Calculated properties

| compound | space group | system | functional | remark | calculated E_gap [eV] | experimental value |
|---|---|---|---|---|---|---|
| monoclinic HfO2 | P21/c | - | DFT-PBE | - | 4.03 | band gap 5.8 eV (monoclinic) |
| Sc2In2AlN5 | R3m | -1.5% uniaxial strain along [0001] | DFT-PBEsol | - | 0.98 | - |
| ordered NiSi0.25Ge0.75 | Pmn2_1 | -1.5% uniaxial strain along [001] | DFT-r2SCAN | - | 0.00 | - |
| Ruddlesden-Popper Ba2ZrO4 | I4/mmm | - | DFT-HSE06 | - | 4.63 | - |
| wurtzite AlSb | - | +1% biaxial strain in the (11-20) plane, other dimensions held | AM05 | - | 0.95 | unstrained AlSb (phase not stated): band gap 1.6 eV (indirect, approximate absorption edge, optical absorption) |
| TiNF | F-43m | - | WC | - | 1.56 | - |
| HfSnTi2O8 | P2 | - | DFT-HSE06 | - | 4.80 | - |
| Na2PtCl6 | Fm-3m | - | TASK | - | 2.23 | - |
| PbSrFeBiO6 | F-43m | at 4 GPa | DFT-HSE06 | - | 0.00 | - |
| CuSbPBr | P3m1 | - | SCAN | - | 0.22 | - |
| SnHfSi2O8 | Imm2 | on the lattice of SnGeSi2O8 | mBJ | - | 5.54 | - |
| BaZnF2Cl2 | R-3m | - | HSE06@PBE | - | 5.36 | - |
| BaSrTi2O6 | Amm2 | - | GW (G₀W₀@PBE) | - | 3.33 | Ba0.5Sr0.5TiO3 (alloy, Pm-3m): optical gap 3.05 eV (film, spin-coated at 5500 rpm on Si, annealed at 850 C, Tauc plot from reflectance) |
| Cs2Cu2TiSe4 | P42/mcm | at 0.5 GPa | r2SCANh | - | 2.16 | - |
| TiWO5 | Pmn2_1 | - | DFT-PBEsol | - | 1.06 | - |
| InAlO3 | Cm | - | mBJ | - | 3.23 | - |
| PbSnAs2 | R3m | - | rev-vdW-DF2 | doubtful: the gap is so narrow that the bands may be crossed or inverted | 0.10 | - |
| Sb2S3 | - | ultrathin sheet | DFT-HSE06 | - | 2.07 | - |
| KCuH3 | I4/mcm | +2.4% uniaxial strain along [110], other dimensions held | DFT-HSE06 | - | 0.00 | - |
| ordered CdS0.125Se0.875 | Pm | - | HSE06@PBE | - | 1.51 | - |
| Sr2SnZrO6 | Amm2 | - | HSE06@PBE | - | 3.96 | - |
| ordered Hf0.5Ti0.5O2 | I-4m2 | - | DFT-HSE06 | - | 3.77 | Hf0.5Ti0.5O2 (orthorhombic, Pbcn): optical gap 3.42 eV (film, annealed, indirect allowed transition, XPS Hf:Ti 0.38:0.62, optical absorption) |
| zircon-type YPO4 | - | - | HSE06@PBE | - | 8.09 | optical gap 8.55 eV (powder, 7 K, exciton peak in VUV luminescence excitation spectrum) |
| CdHgZnS3 | P3m1 | - | GW (G₀W₀@PBEsol) | - | 1.01 | - |
| ordered In0.5Al0.5N | P3m1 | - | GW (G₀W₀@PBE) | - | 1.79 | In0.5Al0.5N (alloy, wurtzite, P63mc): optical gap 2.56 eV (film, sputtered on sapphire, degenerate n-type 10^20-10^21 cm-3, Burstein-Moss shifted) |
| YHfN2 | P4/mmm | on the lattice of LaHfN2 | SCAN | - | 0.00 | - |
| CdZnW2O8 | P2 | +4.5% shear strain between [001] and [010] | HSE06@PBE | - | 4.70 | - |
| HfZrVO6 | P3m1 | - | BLYP | - | 0.00 | - |
| Mn2GaAlSn2 | P4mm | - | DFT (LDA) | - | 0.00 | - |
| Ta2O5 | I4/mmm | - | mBJ | - | 3.18 | Ta2O5 (phase not stated): band gap 4.0 eV |
| bct C | I4/mmm | - | GW (G₀W₀@PBE) | - | 3.60 | C (diamond, Fd-3m): band gap 5.5 eV (300 K) |
| TaWSe2Te2 | P-6m2 | +0.75% biaxial strain in the (0001) plane | DFT (LDA) | - | 0.00 | - |